First-principles data

crystal, symmetry, functional, remark, result, observed
Cu4TiS4, "I-42m, #121", DFT-r2SCAN, -, slope of Eg versus pressure -0.6 meV/GPa; calculated volumetric deformation potential of the energy gap 0.05 eV; calculated rate of change of the minimum vertical gap with the natural logarithm of volume -0.14 eV; bulk modulus B 83.5 GPa, -
C20H24CuN2O4, "P-1, #2", r2SCAN+rVV10, -, slope of Eg versus pressure 1.3 meV/GPa; calculated volumetric deformation potential of the energy gap -0.02 eV; calculated rate of change of the minimum vertical gap with the natural logarithm of volume -0.03 eV; bulk modulus B 15.6 GPa, -
NiSO4·H2O, "C2/c, #15", r2SCAN+U, -, slope of Eg versus pressure 46.0 meV/GPa; calculated volumetric deformation potential of the energy gap -2.91 eV; calculated rate of change of the minimum vertical gap with the natural logarithm of volume -3.30 eV; d ln M/d ln V 0.00; bulk modulus B 63.3 GPa, "bulk modulus = 63.4 GPa (single crystal, single-crystal XRD in a diamond-anvil cell to 2.3 GPa)"
CuNiF6, "R-3, #148", r2SCAN+U, -, slope of Eg versus pressure -7.3 meV/GPa; calculated volumetric deformation potential of the energy gap 0.30 eV; calculated rate of change of the minimum vertical gap with the natural logarithm of volume 0.30 eV; d ln M/d ln V -0.17; bulk modulus B 40.8 GPa, -
MgCoP4O12, C2/c, r2SCAN+U, -, slope of Eg versus pressure -20.9 meV/GPa; calculated volumetric deformation potential of the energy gap 1.40 eV; calculated rate of change of the minimum vertical gap with the natural logarithm of volume 1.40 eV; d ln M/d ln V 0.00; bulk modulus B 67.0 GPa, -
La2AgPdO6, "P-1, #2", DFT-r2SCAN, -, slope of Eg versus pressure -7.1 meV/GPa; calculated volumetric deformation potential of the energy gap 1.04 eV; calculated rate of change of the minimum vertical gap with the natural logarithm of volume 0.10 eV; d ln M/d ln V 0.26; bulk modulus B 147 GPa, -
Ac4N2Te2S, "C2/m, #12", r2SCAN+rVV10, -, slope of Eg versus pressure -40.0 meV/GPa; calculated volumetric deformation potential of the energy gap 2.10 eV; calculated rate of change of the minimum vertical gap with the natural logarithm of volume 2.45 eV; bulk modulus B 52.4 GPa, -
LiNd2IrO6, P21/c, DFT-r2SCAN, 4f levels left out; 4f moments left out, slope of Eg versus pressure -2.9 meV/GPa; calculated volumetric deformation potential of the energy gap 0.36 eV; calculated rate of change of the minimum vertical gap with the natural logarithm of volume 0.36 eV; d ln M/d ln V 0.22; bulk modulus B 121 GPa, -
Sc2Zr8O19, "P-4m2, #115", DFT-r2SCAN, -, slope of Eg versus pressure -11.2 meV/GPa; calculated volumetric deformation potential of the energy gap 2.28 eV; calculated rate of change of the minimum vertical gap with the natural logarithm of volume 3.80 eV; bulk modulus B 203 GPa, -
LaYZn2As2O2, "P4mm, #99", DFT-r2SCAN, -, slope of Eg versus pressure -8.0 meV/GPa; calculated volumetric deformation potential of the energy gap 0.61 eV; calculated rate of change of the minimum vertical gap with the natural logarithm of volume 0.61 eV; bulk modulus B 76.4 GPa, -
gadolinium orthoaluminate (GdAlO3), "Pm-3m, #221", DFT-r2SCAN, -, slope of Eg versus pressure 18.4 meV/GPa; calculated volumetric deformation potential of the energy gap -4.07 eV; calculated rate of change of the minimum vertical gap with the natural logarithm of volume -3.73 eV; d ln M/d ln V 0.02; bulk modulus B 222 GPa, "GdAlO3 (orthorhombic perovskite, Pnma): bulk modulus = 191 GPa (single crystal, single-crystal XRD)"
Ca2BiInO6, "P21/c, #14", DFT-r2SCAN, -, slope of Eg versus pressure 38.4 meV/GPa; calculated volumetric deformation potential of the energy gap -5.33 eV; calculated rate of change of the minimum vertical gap with the natural logarithm of volume -4.93 eV; bulk modulus B 139 GPa, -
Ca(AsF6)F, "P-1, #2", DFT-r2SCAN, -, slope of Eg versus pressure 20.1 meV/GPa; calculated volumetric deformation potential of the energy gap -0.81 eV; calculated rate of change of the minimum vertical gap with the natural logarithm of volume -0.80 eV; bulk modulus B 40.1 GPa, -
spinel cobalt manganite, -, r2SCAN+U, -, slope of Eg versus pressure -16.0 meV/GPa; calculated volumetric deformation potential of the energy gap 2.43 eV; calculated rate of change of the minimum vertical gap with the natural logarithm of volume 2.41 eV; d ln M/d ln V 0.19; bulk modulus B 152 GPa, -
In3(PO4)2, I-43d, DFT-r2SCAN, -, slope of Eg versus pressure 22.9 meV/GPa; calculated volumetric deformation potential of the energy gap -1.87 eV; calculated rate of change of the minimum vertical gap with the natural logarithm of volume -1.87 eV; bulk modulus B 81.5 GPa, -
LaMgCrSnO6, "Pc, #7", r2SCAN+U, -, slope of Eg versus pressure 19.4 meV/GPa; calculated volumetric deformation potential of the energy gap -3.48 eV; calculated rate of change of the minimum vertical gap with the natural logarithm of volume -3.48 eV; d ln M/d ln V 0.13; bulk modulus B 179 GPa, -
RbAg3S2, "C2/m, #12", DFT-r2SCAN, -, slope of Eg versus pressure 7.2 meV/GPa; calculated volumetric deformation potential of the energy gap -0.26 eV; calculated rate of change of the minimum vertical gap with the natural logarithm of volume -0.18 eV; bulk modulus B 35.4 GPa, -
gamma′-GaSe, R-3m, r2SCAN+rVV10, -, slope of Eg versus pressure -25.1 meV/GPa; calculated volumetric deformation potential of the energy gap 0.69 eV; calculated rate of change of the minimum vertical gap with the natural logarithm of volume 0.69 eV; bulk modulus B 27.3 GPa, "GaSe (P-6m2): bulk modulus = 28.6 GPa (the Reuss average, which is a lower bound, from measured elastic constants); GaSe (phase not stated): pressure slope of the gap = -65 meV/GPa (indirect band edge (absorption tail), optical absorption under pressure)"
Gd3Y5O12, "P1, #1", DFT-r2SCAN, -, slope of Eg versus pressure 14.7 meV/GPa; calculated volumetric deformation potential of the energy gap -2.15 eV; calculated rate of change of the minimum vertical gap with the natural logarithm of volume -2.60 eV; d ln M/d ln V 0.02; bulk modulus B 146 GPa, -
SrAg2HfF8, "Pmmm, #47", DFT-r2SCAN, -, slope of Eg versus pressure -7.6 meV/GPa; calculated volumetric deformation potential of the energy gap 0.55 eV; calculated rate of change of the minimum vertical gap with the natural logarithm of volume 0.63 eV; bulk modulus B 72.9 GPa, -
perovskite-type copper(II) tantalate, "Pmmm, #47", DFT-r2SCAN, -, slope of Eg versus pressure 0.2 meV/GPa; calculated volumetric deformation potential of the energy gap -0.05 eV; d ln M/d ln V 0.13; bulk modulus B 195 GPa, -
H3B3O6, Pnma, r2SCAN+rVV10, -, slope of Eg versus pressure 143 meV/GPa; calculated volumetric deformation potential of the energy gap -2.64 eV; calculated rate of change of the minimum vertical gap with the natural logarithm of volume -2.65 eV; bulk modulus B 18.4 GPa, -
Na5AgGe2S7, "C2/c, #15", DFT-r2SCAN, -, slope of Eg versus pressure 40.1 meV/GPa; calculated volumetric deformation potential of the energy gap -1.18 eV; calculated rate of change of the minimum vertical gap with the natural logarithm of volume -1.51 eV; bulk modulus B 29.3 GPa, -
bismuth monosulfide (BiS), "Pnma, #62", r2SCAN+rVV10, -, slope of Eg versus pressure -48.4 meV/GPa; calculated volumetric deformation potential of the energy gap 1.34 eV; calculated rate of change of the minimum vertical gap with the natural logarithm of volume 1.79 eV; bulk modulus B 27.6 GPa, -